Calculated properties

Q: What does GGA-PBE give for NaSi [C2/c, No. 15] (biaxial ε_∥ = +1.6%, (001) plane)?
A: The hole mass (harmonic mean over directions) is 0.727 m_e.

Task: estimate the EAM (force field) result for Fe8Co5Ni3 [P2/m, No. 10] (remark: doubtful: it relaxed to a cell whose proportions differ from the given one's by over 8%).
Answer: shear modulus (Hill average) 57.85 GPa, Young's modulus (Hill average) 155.3 GPa, Poisson's ratio (Hill average) 0.343, longitudinal speed of sound in a polycrystal 5.387 km/s, transverse speed of sound in a polycrystal 2.635 km/s and elastic Debye temperature 391.2 K

Task: estimate the MACE-MPA-0+D3(BJ) (machine-learned potential) result for LaGaAl2O6 [R3, No. 146].
Answer: elastic constant C44 67.40 GPa, Poisson's ratio (Hill average) 0.302, longitudinal speed of sound in a polycrystal 7.330 km/s, transverse speed of sound in a polycrystal 3.902 km/s and elastic Debye temperature 593.0 K

Task: estimate the r²SCAN result for Ag2Cu2PCl [P4mm] (remark: doubtful: it relaxed to a cell whose proportions differ from the given one's by over 8%).
Answer: volume 18.4 Å³ per atom

Task: estimate the HSE result for a sheet of CdCl2.
Answer: calculated band gap 5.33 eV

Q: What does r²SCAN give for Au4NF [P-43m, No. 215] (pressurized to 10 GPa)?
A: The volume is 17.1 Å³ per atom.

Q: What does DFT-LDA give for half-Heusler HfNiSi (biaxial ε_∥ = -1.5%, (001) plane)?
A: The calculated band gap is 0.70 eV.

Task: estimate the GFN1-xTB (tight binding) result for ordered W0.5Mo0.5SSe [P-6m2, No. 187] (remark: doubtful: it relaxed to a cell whose proportions differ from the given one's by over 8%).
Answer: hole mass (harmonic mean over directions) 1.087 m_e, shear modulus (Hill average) 33.04 GPa, Young's modulus (Hill average) 82.70 GPa, elastic constant C11 166.1 GPa and elastic constant C12 30.74 GPa

Task: estimate the PBE0+D3(BJ) result for TaVO5 [Pmn21] (-0.8% biaxial strain in the (010) plane).
Answer: calculated band gap 4.03 eV

Task: estimate the revPBE result for Y3AlN4 [P-43m, No. 215].
Answer: volume 16.5 Å³ per atom

Task: estimate the GGA-PBEsol result for SrCuNiAs2 [I-4m2, No. 119] (biaxial ε_∥ = +1.5%, (110) plane).
Answer: lattice constant a 4.137 Å, lattice constant c 10.48 Å, density 6.662 g/cm³, mean distance to the nearest neighbour 2.565 Å, shortest distance from Ni to its first shell of neighbours 2.405 Å and longest distance from Ni to its first shell of neighbours 2.405 Å

Q: What does PBE+D3(BJ) give for VWSSe3 [P3m1, No. 156] (biaxial ε_∥ = +1%, (0001) plane)?
A: The net moment is 0.15 μB per atom.

Experimentally, Al4C3 (R-3m) has a volume of 11.42 Å³/atom (diffraction).
Task: estimate the SCAN result for rhombohedral Al4C3.
Answer: volume 11.4 Å³ per atom

Q: What does GGA-PBE give for Ta2MnFe [P4/mmm, No. 123] (remark: doubtful)?
A: The mean Fermi velocity is 3.518 10⁵ m/s.

Task: estimate the PET-MAD-S 1.6 (machine-learned potential) result for SbBP2 [P3m1, No. 156].
Answer: energy of formation 0.14 eV per atom

Q: What does MACE-MPA-0 (machine-learned potential) give for Y4P2Se3 [P-6m2, No. 187]?
A: The volume is 27.4 Å³ per atom.

Task: estimate the BLYP result for Mn2OSe [R-3m, No. 166] (remark: doubtful: differences from other cells or methods may come from unequal k-meshes, smearings or other settings).
Answer: largest spin moment on one atom 3.731 μB

Q: What does HSE06@PBE give for NaGe2N3 [Cmc21]?
A: The calculated band gap is 3.60 eV.

Task: estimate the HSE06@PBE result for a 2D form of BaSn3O4.
Answer: calculated smallest direct gap 2.552 eV

Q: What does MACE-MPA-0 (machine-learned potential) give for NiCuAl2 [P4/mmm] (-3% biaxial strain in the (110) plane) (remark: without LO-TO splitting)?
A: The top optical phonon is 375 cm⁻¹.

Task: estimate the PET-OMAD-S (machine-learned potential) result for Mo3InTe3 [P6_3/m, No. 176] (+1% [11-20] uniaxial strain) (remark: without LO-TO splitting).
Answer: top optical phonon 267 cm⁻¹

Task: estimate the GGA-PBE result for ordered CdS0.5Te0.5 [P-4m2, No. 115].
Answer: volume 31.0 Å³ per atom

Q: What does PET-OMat-S (machine-learned potential) give for ReAuZn2 [P4/mmm]?
A: The bulk modulus is 152 GPa.

Q: What does DFT-LDA give for CrAlF5 [Immm, No. 71]?
A: The net moment is 0.57 μB per atom.